According to r²SCAN, NbV4Mn5 in P4/mmm has an a-axis length of 2.893 Å, a c-axis lattice parameter of 14.52 Å, a density ρ of 7.808 g/cm^3, an average nearest-neighbour interatomic distance of 2.496 Å and a separation of the closest pair of atoms of 2.479 Å.

According to r²SCAN, InB5P3As3 in Cm has an a-axis length of 11.38 Å, a b-axis length of 3.363 Å and a c-axis lattice parameter of 10.06 Å.

At the r²SCAN level, La5SiTe4 in I4/m shows an a-axis length of 10.22 Å, a c-axis lattice parameter of 6.448 Å, a density ρ of 6.083 g/cm^3, an average nearest-neighbour interatomic distance of 3.125 Å and a separation of the closest pair of atoms of 3.018 Å.

When RuGa2 (Fddd) is measured, a = 8.19, c = 8.712 Å (orthorhombic TiSi2 type, ceramic, powder XRD, on the paper's own axes). According to r²SCAN, RuGa2 in Fddd has an a-axis length of 4.727 Å, a b-axis length of 8.187 Å, a c-axis lattice parameter of 8.681 Å, a density ρ of 9.511 g/cm^3, an average nearest-neighbour interatomic distance of 2.558 Å and a separation of the closest pair of atoms of 2.558 Å.

According to r²SCAN, the Se_S defect in MgSO4 in I-4 (1/4 substitution) has an a-axis length of 5.222 Å, a c-axis lattice parameter of 7.632 Å, a mean dopant–neighbour distance over the 4 closest atoms of 1.642 Å and an atomic volume change ΔΩ/Ω_0 of 2.108 %.

When CaAl2O4 (P21/m) is measured, a = 5.556, b = 3.763, c = 7.056 Å (on the paper's own axes). At the HSE level, CaAl2O4 in P2_1/m shows an a-axis length of 5.548 Å, a b-axis length of 3.767 Å and a c-axis lattice parameter of 7.044 Å.

At the r2SCAN+D3(BJ) level, the In_Ta defect (next to 6 S) in TaWS3Se in P1 (1/4 substitution) shows an a-axis length of 3.302 Å, a b-axis length of 5.813 Å, a c-axis lattice parameter of 12.83 Å, a mean dopant–neighbour distance over the 6 closest atoms of 2.578 Å and an atomic volume change ΔΩ/Ω_0 of 2.829 %.

At the r²SCAN level, Rb4CaBr6 in R-3c shows an a-axis length of 13.24 Å and a c-axis lattice parameter of 16.49 Å.